cubic FeMnAs(110) (F$\bar{4}$3m), 9.6 Å thick film by MS-PBEl (remark: doubtful: it includes the strain energy of another functional's geometry) → surface energy γ 1.6 J/m^2
chalcopyrite AlAgTe$_{2}$, Gd at the Ag position, substitution level 1/10 by mBEEF (remark: doubtful) → net magnetic moment of the simulation cell (spin only) 8.75 μB, maximum atom-resolved spin moment 7.325 μB
trigonal Zn$_{4}$Hg$_{2}$InCd$_{5}$S$_{12}$ (P3m1), far configuration by r2SCAN meta-GGA → lattice parameter along the a axis 8.084 Å, cell length c 20.19 Å, minimum In–In separation 7.067 Å
Mo4GaGeC2 (P-6m2), (11-20) surface, 6.2 Å film by r2SCAN+SOC → density of states within about 0.2 eV of the Fermi energy 0.690 states/eV per atom
rhombohedral BiY$_{2}$Te(11$\bar{2}$0) (R$\bar{3}$m), 6.6 Å thick film by SG4 (remark: doubtful: it includes the strain energy of another functional's geometry) → surface energy γ 1.0 J/m^2
rhombohedral Y$_{3}$C(11$\bar{2}$0) (R$\bar{3}$m), 5.3 Å thick film by r2SCAN meta-GGA → surface energy γ 1.3 J/m^2
cubic BiHgBaRb (F$\bar{4}$3m), neutral Ba on the Rb site, 32-atom supercell, referenced to the pure elements by DFT (PBEsol) (remark: doubtful) → energy of formation -0.9 eV
hexagonal Au$_{3}$Co$_{2}$Hf$_{3}$(10$\bar{1}$0) (P$\bar{6}$2m), 12.0 Å thick film by vdW-DF-C09 → workfunction 3.7 eV
trigonal In$_{2}$PdRh$_{3}$Y$_{2}$ (P3m1), neutral Pd on the Rh site (next to 3 In, 1 Pd, 3 Rh and 4 Y), periodic cell with 32 atoms by r2SCAN meta-GGA → density of states within about 0.4 eV of the Fermi energy 0.559 states/eV per atom
CaPtCuGa2 (P4/nmm) by PET-OMat-S (machine-learned potential) → V/N 19 A^3/atom
Pt$_{3}$V, (001) surface slab, approximately 9 Å in thickness, {0001}-oriented with respect to the parent hexagonal axes by PBEsol+DMFT → largest long-lived d-shell local moment in the paramagnetic state 0.729 μB, maximum short-time (τ = 0) d-shell moment 2.033 μB, quasiparticle mass enhancement 1.315
tetragonal PdRb$_{3}$F$_{5}$ (P4/mbm), Br at the F position (next to 4 Rb), substitution level 1/20 by r2SCAN meta-GGA → ΔE$_{sub}$ 2.1 eV
ferberite (FeWO4) (P2/c), (001) surface, 4.9 Å film by r2SCAN+rVV10 → electron affinity χ 4.6 eV
orthorhombic Cd$_{3}$S$_{2}$Te(010) (Fdd2), 12.8 Å thick film by HISS+SOC → calculated lowest direct band-gap energy E$_{dir}$ 2.405 eV
monoclinic AlPt$_{5}$ (C2/m), Zn at the Pt position (site 2 of 3), substitution level 1/30 by r2SCAN meta-GGA → density of states within about 0.4 eV of the Fermi energy 0.678 states/eV per atom
trigonal Mn$_{3}$Nb$_{6}$O$_{11}$ (P$\bar{3}$m1) by r2SCAN meta-GGA (remark: not the ground state) → maximum atom-resolved spin moment 4.353 μB
Sn2S2SeTe (Pm), sheet, 1 layer by HSE12 → calculated lowest direct band-gap energy E$_{dir}$ 0.797 eV
monoclinic BaH$_{4}$O$_{2}$Br$_{2}$ (C2/c) by DFT-LDA → V/N 14 A^3/atom
Ca2Ir2GaSi (P4mm), neutral Si-on-Ga antisite, 24-atom cell by rev-vdW-DF2 → density of states within about 0.4 eV of the Fermi energy 0.437 states/eV per atom
tetragonal GaZnAg$_{6}$ (P4/mmm), Cd at the Ga position, substitution level 1/4 by HSE06 hybrid DFT → density of states within about 0.4 eV of the Fermi energy 0.254 states/eV per atom
cubic spinel Zn$_{2}$GeO$_{4}$ by DFT (PBEsol) → static dielectric constant ε$_{0}$ 12; vs lab value: Zn2GeO4 (R-3): static permittivity = 7.02 (polycrystal, infrared dispersion analysis)
Zr5Pb3 (P63/mcm), neutral Pb vacancy, 32-atom cell by r2SCAN+SOC → density of states within about 0.4 eV of the Fermi energy 0.738 states/eV per atom
InGa2Al3SbP5 (R3) by vdW-DF2 (remark: doubtful: it includes the strain energy of another functional's geometry) → ΔE$_{f}$ -0.4 eV atom⁻¹
Mn3Ge (P63/mmc), Si substituting for Ge, 1 in 6 by HSE06 hybrid DFT → density of states within about 0.4 eV of the Fermi energy 0.499 states/eV per atom, spin polarisation in the vicinity of the Fermi level -53.38 %, net magnetic moment of the simulation cell (spin only) 74.71 μB, maximum atom-resolved spin moment 4.250 μB
PtAu2Cu3 (C2/m) by r2SCAN meta-GGA → density of states within about 0.4 eV of the Fermi energy 0.286 states/eV per atom
VAlO3 (P21/m), (100) surface, 19.6 Å film by HISS (remark: not the ground state) → calculated VBM–CBM gap 3.8 eV
monoclinic Hg$_{4}$BeSe$_{3}$TeS (C2) by DFT (PBEsol) → ΔE$_{f}$ -0.2 eV atom⁻¹
SnGeO3 (P21/c) by rVV10 → conduction-band effective mass 0.59 m₀
hexagonal Ag$_{3}$Au$_{2}$La$_{3}$(10$\bar{1}$0) (P$\bar{6}$2m), 12.9 Å thick film by optPBE-vdW (remark: doubtful) → density of states within about 0.2 eV of the Fermi energy 0.961 states/eV per atom
triclinic Sn$_{2}$Si$_{2}$Ge$_{3}$ (P1), neutral Ge monovacancy (site 5 of 6), 42-atom supercell, referenced to the pure elements by r2SCAN meta-GGA (remark: doubtful: it includes the strain energy of another functional's geometry) → energy of formation 2.8 eV
monoclinic Ga$_{3}$InFe$_{2}$Se$_{8}$ (C2) by PET-OMat-S (machine-learned potential) → Voigt–Reuss–Hill shear modulus 19.36 GPa, isotropic Young's modulus in the Voigt–Reuss–Hill (VRH) scheme 48.76 GPa, highest zone-center phonon frequency of the computed cell 243.3 cm⁻¹, excess enthalpy over a mechanical mixture of I$\bar{4}$2m FeIn$_{2}$Se$_{4}$ and I$\bar{4}$2m FeGa$_{2}$Se$_{4}$ 3.876 meV atom⁻¹, Poisson's ratio (Hill) 0.259, longitudinal sound velocity v$_{l}$ (polycrystalline) 3.481 km/s
monoclinic CuLa$_{6}$Se$_{5}$ (C2/m), neutral Se monovacancy (site 1 of 3), periodic cell with 36 atoms by r2SCAN meta-GGA → mean outward displacement of first-shell atoms from the defect site -0.006 Å, maximum change in position of a host atom 0.040 Å